DFT results

| compound | space group | system | method | remark | volume per atom [Å3/atom] | experimental value |
|---|---|---|---|---|---|---|
| Al2Te3 | I41md | +2.4% uniaxial strain along [110] | CHGNet 0.3.0+D3(BJ) (machine-learned potential) | - | 31.9 | - |
| PbHg$_2$ZnTe$_4$ | P$\bar{4}$m2 | - | HSE | - | 36.5 | - |
| Al$_3$GaBP$_5$ | Cm | uniaxial strain ∥ [001]: +1% | GFN1-xTB (tight binding) | - | 19.7 | - |
| FePt$_2$Zn | P4/mmm | (001)-plane biaxial strain: +2.4% | r²SCAN | - | 14.4 | - |
| Al$_3$Mo$_2$Cu | P4/mmm | (001)-plane biaxial strain: -1% | r2SCAN+D3(BJ)-ATM | - | 14.5 | - |
| ScSbSTe$_2$ | Imm2 | - | GGA-PBEsol | - | 28.5 | - |
| Sn$_2$TiSe$_5$S | Cm | - | r2SCAN+D3(BJ) | - | 24.6 | - |
| Hg3S2Se | P63mc | +3% biaxial strain in the (0001) plane | r²SCAN | - | 28.2 | - |
| HfMn$_2$Ga$_5$ | I4/mmm | ferromagnetic | GGA-PBEsol | - | 14.7 | - |
| Sr$_3$TiFe$_2$O$_9$ | P4/mmm | uniaxial strain ∥ [110]: +0.8% | GGA-PBEsol | - | 11.2 | - |
| Co$_2$B | I4/mcm | - | MACE-MPA-0 (machine-learned potential) | - | 8.6 | volume 8.85 Å³/atom (diffraction) |
| PtAu | R$\bar{3}$m | - | GGA-PBEsol | - | 16.1 | - |
| NaBaHgBi | F-43m | +1% biaxial strain in the (111) plane | HSE | - | 34.2 | - |
| W2MoVTe8 | P3m1 | -0.75% biaxial strain in the (0001) plane | r2SCAN+rVV10 | - | 25.6 | - |
| Sn$_3$CGe$_2$ | P$\bar{4}$m2 | uniaxial strain ∥ [001]: +0.75% | r²SCAN | - | 24.1 | - |
| SnGe$_{12}$C$_3$ | Pm | - | DFT-LDA | - | 18.1 | - |
| ZrSi$_5$Ge$_6$ | P3m1 | - | r²SCAN | - | 22.6 | - |
| Pb$_2$MoO$_4$ | I4/mmm | - | r²SCAN | - | 14.4 | - |
| C$_6$H$_5$IN$_2$ | P$\bar{1}$ | - | HSE06+D3(BJ) | - | 13.3 | - |
| Pt$_2$Si | Fm$\bar{3}$m | - | vdW-DF3-opt1 | - | 15.5 | Pt2Si (I4/mmm): volume 15.49 Å³/atom (diffraction) |
| VZnGa | P63/mmc | at 3 GPa | r²SCAN | doubtful | 13.9 | - |
| Na2ZnSiSe4 | I-4 | at 4 GPa | PET-OMAD-S+D3(BJ) (machine-learned potential) | doubtful: it relaxed to a cell whose proportions differ from the given one's by over 8% | 20.9 | - |
| Cs$_2$AgBiCl$_6$ double perovskite | Fm$\bar{3}$m | - | vdW-DF-cx | - | 31.3 | volume 31.43 Å³/atom (293 K, diffraction) |
| Tl$_2$Co$_2$Ga$_2$O$_9$ | Pbam | - | PBE+U | - | 12.4 | - |